{"compound": "KI", "space_group": "Fm-3m", "system": "at 4 GPa", "experiment": "KI (Fm-3m) at ambient pressure: volume = 44.09 Å³/atom (diffraction)", "method": "MS2", "mean atomic volume [Å3/atom]": 36.5}
{"compound": "trigonal RhRu2", "space_group": "#164", "method": "DFT-PBEsol", "ρ [g/cm³]": 12.59, "average nearest-neighbour interatomic distance [angstrom]": 2.628, "unit-cell edge length a [angstrom]": 2.666, "cell parameter along the c axis [angstrom]": 6.540, "mean bond length between the Rh site and its 12 nearest neighbours [angstrom]": 2.682}
{"compound": "L12 Cu3Pd", "space_group": "#221", "system": "(001) biaxial strain, ε∥ = +1.6%, ε⊥ = 0", "method": "DFT-PBEsol", "electron-phonon resistivity at 300 K [uOhm cm]": 3.0}
{"compound": "O3-ScNaO2", "experiment": "volume = 11.77 Å³/atom (diffraction)", "method": "DFT (r2SCAN)", "mean atomic volume [Å3/atom]": 11.7}
{"compound": "hexagonal NiSb", "system": "under an applied pressure of 5 GPa", "experiment": "NiSb (P63/mmc) at ambient pressure: volume = 17.22 Å³/atom (diffraction)", "method": "DFT-PBEsol", "mean atomic volume [Å3/atom]": 16.2}
{"compound": "hexagonal Be", "space_group": "#194", "system": "+2.4% uniaxial deformation along [0001], cell otherwise fixed", "experiment": "unstrained Be (α, hcp, P63/mmc): resistivity = 3.54 μΩ cm (along c, 298 K)", "method": "DFT (r2SCAN)", "phonon contribution to the c-axis resistivity at 300 K [uOhm cm]": 4.693, "mean free path of electrons at 300 K [nm]": 67.01}
{"compound": "Ge-I", "experiment": "volume = 22.64 Å³/atom (298 K, diffraction)", "method": "DFT-PBEsol", "mean atomic volume [Å3/atom]": 22.8}
{"compound": "cubic Al", "space_group": "#225", "system": "(111) plane strained biaxially by +0.8%", "experiment": "unstrained Al (Fm-3m): volume = 16.41 Å³/atom (diffraction)", "method": "SevenNet-l3i5 (machine-learned potential)", "mean atomic volume [Å3/atom]": 16.6}
{"compound": "zincblende CdTe", "space_group": "#216", "system": "(001) plane strained biaxially by +0.5%", "experiment": "unstrained CdTe (zincblende, F-43m): electron mass = 0.11 m_e (300 K)", "method": "PW91", "electron effective mass [m_e]": 0.06}
{"compound": "B2 CoAl", "space_group": "Pm-3m", "method": "EAM (force field)", "remark": "without LO-TO splitting", "highest-frequency Γ mode without LO–TO splitting [cm⁻¹]": 373}
{"compound": "body-centered cubic K", "system": "+1% uniaxial deformation along [110]", "experiment": "unstrained K (bcc, Im-3m): plasma energy = 3.72 eV (optical)", "method": "DFT (r2SCAN)", "average DOS within approximately ±0.2 eV of the Fermi level [states/eV per atom]": 0.701, "Fermi-surface average of vF [10⁵ m/s]": 8.984, "isotropically averaged Drude plasma energy [eV]": 4.249, "orientationally averaged ρλ figure of merit [10⁻¹⁶ Ω m²]": 22.86, "ΔE vs. the undeformed cell [meV per atom]": -0.265, "uniaxial stress σ (positive in tension) [GPa]": -0.024}
{"compound": "rhombohedral GaInP2", "space_group": "#166", "method": "MACE-MPA-0 (machine-learned potential)", "mean atomic volume [Å3/atom]": 18.8}
{"compound": "rhombohedral NbZrC", "space_group": "#160", "method": "r2SCAN+SOC", "average DOS within approximately ±0.2 eV of the Fermi level [states/eV per atom]": 0.631, "Fermi-surface average of vF [10⁵ m/s]": 4.034}
{"compound": "hexagonal RuZrNbC", "space_group": "#187", "method": "PET-MAD-S 1.6 (machine-learned potential)", "B0 [GPa]": 210}
{"compound": "rocksalt ScN", "system": "(001) plane strained biaxially by +1.5%", "experiment": "unstrained ScN (B1, Fm-3m): density = 4.21 g/cm³", "method": "DFT-PBEsol", "ρ [g/cm³]": 4.299, "average nearest-neighbour interatomic distance [angstrom]": 2.217, "d_min(N–first shell) [angstrom]": 2.217, "first-shell N bond distance (max.) [angstrom]": 2.267, "εzz (z normal to the (001) plane) [%]": -0.726}
{"compound": "omega-phase Ti", "system": "+0.75% shear, axes [11-20] and [0001]", "experiment": "unstrained Ti (P63/mmc): band gap = 0 eV (a metal, no gap)", "method": "WC", "computed band gap [eV]": 0.00}